First-principles data

When Pm2SnI2 in R-3m is calculated with r2SCAN+rVV10, the density is 5.92 g/cm³ and the energy above competing phases is -45 meV/atom.
When the (221) surface of Sr3Pb in Pm-3m is calculated with PBE, the work function is 2.4 eV.
We ran r2SCAN+D4 on Mo3N2S6 in Amm2 and found that its energy of formation is -0.8 eV per atom.
We ran r2SCAN on LiZnAlF6 in P2 and found that its energy of formation is -3.3 eV per atom.
When BP (dopant: Be, doping density: 10^19.1/cm³, growth: 1100 °C at anion share 0.45) is calculated with HSE06 (33% exact exchange in cubic BN) defect energies in mass action (remark: in holes, at the solubility limit), the log10 of the doping limit per cm³ is 18.55.
When Ir2GaB2 in I4/mmm is calculated with PBE, the calculated band gap is 0.0 eV.
When ThHf2Sb in Cmcm is calculated with r2SCAN, the net moment is 0.0 μB per atom.
When Cu: the Cu(111) surface with 3 O and 3 H added, structure b06fcf is calculated with r2SCAN, the energy from the start is -3.92 eV.
We ran r2SCAN on Y2O2S in P63/mmc and found that its volume is 17 Å³ per atom.
We ran r2SCAN on ThTc2Si2 in I4/mmm and found that its volume is 18 Å³ per atom.
When Ni9Cd2B9 in Cmcm is calculated with r2SCAN, the net moment is 0.0 μB per atom.
When TlCl3 in R-3c is calculated with HSE06, the calculated band gap is 2.0 eV.
When NaBaBO3 in C2/m is calculated with r2SCAN, the calculated least direct gap is 4.47 eV.
We ran DD-r2SCANH with spin-orbit coupling on Rb3WO4F in P6_3mc and found that its calculated band gap is 8.5 eV.
We ran HSE06 on Sr2SiSe4 in P2_1 and found that its calculated least direct gap is 3.36 eV.
We ran PBE activation and segregation energies in a Korhonen-type stress, solute and void model on 120 nm-grained copper with Σ5(310) coincidence site lattice boundaries and an addition of 0.105% boron and found that its log10 of the lifetime in hours is 2.75.
When CsMgF3 in R-3m is calculated with r2SCAN+rVV10, the energy of formation is -3.5 eV per atom.
When BaSb2F12 in P-1 is calculated with r2SCAN+rVV10, the energy of formation is -2.9 eV per atom.
When BaPaRhIr in Pmmn is calculated with r2SCAN, the net moment is 0.0 μB per atom.
When the (001) surface of Th2TlC2Te2 in C2/m is calculated with r2SCAN+rVV10, the work function is 3.6 eV.
When the (110) surface of inverse perovskite Ba3PbO in Pm-3m is calculated with PBE, the surface energy is 0.4 J/m².
We ran our DFT code (r2SCAN) on gallium-doped germanium with a dopant concentration of 10^20.35 cm⁻³, grown at 450 °C under a hydrogen partial pressure of 10^−3.5 bar (remark: in holes, at the solubility limit) and found that its log10 of the doping limit per cm³ is 20.62.
We ran r2SCAN on Ni3Ga4Ge3 in Im-3m and found that its energy of formation is -0.1 eV per atom.
When +1.1% strained Rh/Ir/Ru(0001) is calculated with our DFT code (PBE), the d-band centre is -1.91 eV, the lowest exchange energy with the second layer is 0.11 eV, the overpotential of oxygen reduction is 1.43 V, the overpotential of hydrogen evolution is 0.42 V and the dissolution potential is 0.72 V.
When HfO2: polar orthorhombic HfO2 with 1 Si, 1 Y and 1 H added, and 2 Hf removed, structure 93849d is calculated with our DFT code (PBEsol), the energy from the start is 0.37 eV.
We ran our DFT code (r2SCAN) on 4H-SiC grown at T = 1525 °C with anion share 1 and doped with Al to 10^18 cm^-3 and found that its log10 of the holes per cm³ is 17.45 and its supersaturation is -1.28 eV.
When PoO2 in Fm-3m is calculated with r2SCAN, the volume is 14 Å³ per atom. In the lab, it shows a volume of 14.93 Å³/atom (diffraction).
When U2N2ICl in P4mm (face: (0 0 1)) is calculated with r2SCAN+rVV10, the mean surface energy of the equilibrium shape is 0.64 J/m², the share of the equilibrium shape on its main form of face is 46 %, the flatness of the equilibrium shape is 3.18, the elongation of the equilibrium shape is 1, the formation energy of a 5 nm particle is -1.704 eV per atom and the share of the equilibrium shape on {001} is 46 %.
When platinum on cobalt on ruthenium (0001) at a temperature of 200 °C is calculated with VASP (RPBE), the lowest exchange energy with the second layer is 0.45 eV, the M-CO stretch of atop CO is 429 cm⁻¹, the C-O stretch of atop CO is 2065 cm⁻¹, the desorption temperature is 169 K and the CO coverage is 0.00 ML.
We ran r2SCAN+rVV10 on LuAgTe2 in P2/m and found that its calculated band gap is 1.1 eV.
We ran our DFT code (r2SCAN) on diamond (C) containing 10^19.7 B atoms/cm³, synthesized in 10^−1 bar of hydrogen at 1700 °C and subsequently heat-treated at 700 °C (remark: hydrogen from H2 or its compound with the anion, whichever gives it the lower chemical potential; an upper limit) and found that its log10 of the compensating charge per cm³ is 12.
When TiC on 1.8 nm HfO2 and 0.74 nm SiO2, cap plane with 2 Sc, oxygen plane with 3 N is calculated with drift-diffusion with the PBEsol barrier (HSE06 oxide band edges), the threshold voltage is 0.386 V and the channel charge is 4.45 10¹²/cm².